P1 S2 (space group P2<sub>1</sub>) by AMSET without the carriers' screening of phonons (r2SCAN's bands fitted to HSE06's, with spin-orbit coupling) => AMSET-calculated electron mobility μ<sub>e</sub> at 600 K 11 cm²/(V s), AMSET power factor at 600 K and optimal electron doping 9.2 μW/(cm K²), Seebeck coefficient calculated with AMSET at 600 K and an electron concentration of 10¹⁹ cm⁻³ -452 μV K⁻¹, zT_max (n-type, 600 K, assumed κ<sub>lat</sub>) 0.41, electron mobility μ<sub>e</sub> at 600 K along the second-highest-mobility axis (AMSET) 5 cm²/(V s), polar optical phonon scattering rate of electrons in the pure crystal at 600 K 124.2 per ps
(10-10) N1 Ti3 surface (space group R-3c) by r2SCAN => E<sub>surf</sub> 2.48 J/m^2
Cu8 Ni4 Y1 (space group I4/mmm) by r2SCAN => spectral bandwidth of optical hyperbolicity 0.00 eV, C* (CIE L*C*h) 1, L* colour parameter 80.9, a* (CIE 1976 L*a*b*) 0.00, colour coordinate b* 1, lowest of the three principal plasma energies 3.96 eV
Ag1 B1 Te2 (space group I-42d) by r2SCAN => density 6.39 g/cm3, decomposition energy (negative if stable) 176 meV atom⁻¹, energy of cohesion 3.26 eV/atom
LiPN2 (space group I-42d) by r2SCANh => V/N 9.2 Å³ per atom [experiment: volume 9.31 Å³/atom (diffraction)]
(1 0 2) Au4 Y3 Zn2 surface (space group Amm2) by r2SCAN+rVV10 => E<sub>surf</sub> 1.36 J/m^2
Ag1 Al3 Y3 (space group C2/m) by r2SCAN => rms electron velocity at the Fermi level 3.07 10⁵ m/s, unscreened plasma frequency along a 2.50 eV, b-axis plasma frequency 3.01 eV, ħω_p,c 1.90 eV
(1 3 0) Cl4 Na2 Sr1 surface (space group Cmcm) by r2SCAN => E<sub>surf</sub> 0.27 J/m^2